Computed values

thenardite (Na2SO4) (Fddd)
functional: DFT (r2SCAN)
static dielectric constant κ: 5.3
expt.: static permittivity 7.9 (298 K)

B2 NiTi (Pm-3m)
functional: PET-OMat (a learned potential that was trained on PBE), at its own relaxed structure and not DFT's
E_form: -0.36 eV/atom
expt.: formation enthalpy -15.9 kcal/mol (CsCl type, 298 K)

Pr2Te4O11 (C2/c)
functional: vdW-DF-cx
volume per atom: 15.2 Å³ per atom
expt.: volume 14.89 Å³/atom (diffraction)

CsOs2O6 (Fd-3m)
functional: vdW-DF3-opt2
Os spin moment: 0.00 μ_B

W2LuKO8 (C2/c)
functional: vdW-DF3-opt2
P-wave velocity: 4.54 km s⁻¹
vT: 2.29 km s⁻¹
Debye characteristic temperature: 319 K
expt.: Debye temperature 303 K (calorimetric, T^3 term of the low-temperature heat capacity)

zircon-type VErO4
functional: DFT (r2SCAN)
unit-cell edge length a: 7.060 Å
c lattice constant: 6.233 Å
expt.: a = 7.098, c = 6.272 Å (diffraction)

monoclinic Ga2S3 (Cc)
functional: PBE0
theoretical Eg: 3.62 eV
expt.: band gap 3.4 eV

CsGdCdSe3 (Cmcm)
functional: DFT (LDA)
unit-cell edge length a: 4.198 Å
b-axis lattice constant: 15.436 Å
c lattice constant: 10.886 Å
expt.: a = 4.278, b = 15.832, c = 11.155 Å (153 K, diffraction, on the paper's own axes)

B2 CsCl
functional: RPBE
theoretical Eg: 4.83 eV
expt.: band gap 8.0 eV

NiSO4·H2O (C2/c)
functional: PBE0
bulk modulus: 64 GPa
expt.: bulk modulus 63.4 GPa (single crystal, single-crystal XRD in a diamond-anvil cell to 2.3 GPa)

chalcopyrite AlAgS2
functional: optB86b-vdW
theoretical minimum direct band gap: 1.91 eV
expt.: band gap 3.13 eV (single crystal, room-temperature gap)

wurtzite CdSe
functional: r2SCAN0
elastic constant C33: 86.2 GPa
elastic constant C44: 14.1 GPa
elastic constant C66: 15.7 GPa
expt.: C33 84.51 GPa (wurtzite, single crystal, 298 K, adiabatic), C44 13.2 GPa, C66 14.41 GPa (single crystal, 298 K)

perovskite ZnKF3
functional: revPBE+D3
effective isotropic shear modulus μ: 33.7 GPa
aggregate Young's modulus: 86.8 GPa
ν (polycrystalline): 0.287
elastic constant C11: 115 GPa
elastic constant C12: 44.3 GPa
elastic constant C13: 44.3 GPa
expt.: shear modulus 39.2 GPa (Voigt average of measured elastic constants), Poisson's ratio 0.289 (perovskite, 295 K, Hill average of measured single-crystal constants, ultrasonic pulse), C11 134.5 GPa, C12 52.7 GPa

LuMnO3 (P63cm)
functional: DFT (PBE)
effective isotropic shear modulus μ: 73.5 GPa
aggregate Young's modulus: 191 GPa
ν (polycrystalline): 0.299
elastic constant C11: 217 GPa
elastic constant C12: 107 GPa
elastic constant C13: 121 GPa

delta-TaN (Fm-3m)
functional: r2SCAN+D3
unit-cell edge length a: 4.382 Å
expt.: a = 4.33 Å (powder)

Ir
functional: LAK
bulk modulus: 333 GPa
expt.: bulk modulus 341 GPa (fcc, powder, 300 K, XRD in diamond-anvil cell)

GaTb4SbS9 (Aea2)
functional: r2SCANh
remark: 4f levels left out
theoretical Eg: 3.18 eV
expt.: band gap 2.44 eV (orthorhombic)

Ba2RbP5O15 (Pc), structure from r2SCAN relaxation
functional: G0W0 and the Bethe-Salpeter equation, for the lowest exciton, which may be dark or indirect
theoretical optical band gap: 7.70 eV

Heusler GaVCo2
functional: AM05
E_form: -0.34 eV/atom
expt.: formation enthalpy -113 kJ/mol (at 298 K, by direct synthesis calorimetry)

villiaumite (NaF)
functional: RPBE
unit-cell edge length a: 4.819 Å
expt.: a = 4.62 Å (cubic)

WMnO4 (P2/c)
functional: r2SCAN0
theoretical Eg: 4.64 eV

CdDyCsSe3 (Cmcm)
functional: SCAN
volume per atom: 31.6 Å³ per atom
expt.: volume 31.00 Å³/atom (153 K, diffraction)

CeOs4P12 (Im-3)
functional: DFT (r2SCAN)
E_form: -0.72 eV/atom

ZrI3 (Pmmn)
functional: r2SCAN0
theoretical Eg: 2.03 eV

LaVO4 (P21/c), on the r2SCAN structure
functional: HISS
theoretical Eg: 5.87 eV
expt.: optical gap 3.4 eV (roughly, from a Tauc plot that assumes an indirect gap, at room temperature, by diffuse reflectance, on a polycrystal)

SnMnCo2 (Fm-3m)
functional: RPBE
Co spin moment: 0.99 μ_B
Mn spin moment: 3.24 μ_B
expt.: ordered moment 0.75 μB (L2_1, for Co), ordered moment 4 μB (L2_1, for Mn)

Yb (Fm-3m)
functional: vdW-DF-cx
volume per atom: 32.5 Å³ per atom
expt.: Yb (P63/mmc): volume 41.63 Å³/atom (diffraction)

α-CaF2
functional: B3LYP
unit-cell edge length a: 5.497 Å
expt.: a = 5.46 Å (fluorite, 298 K)

CsCl-type InPd
functional: rev-vdW-DF2
unit-cell edge length a: 3.278 Å
expt.: a = 3.249 Å (B2)

CuBaSeF (P4/nmm)
functional: HSE06+D3
E_form: -2.29 eV/atom

strontianite (SrCO3) (Pnma)
functional: r2SCAN0
theoretical Eg: 7.68 eV

RuGa2 (Fddd)
functional: r2SCAN+D3
E_form: -0.47 eV/atom
expt.: formation enthalpy -123 kJ/mol (give or take 0.017, by direct synthesis calorimetry)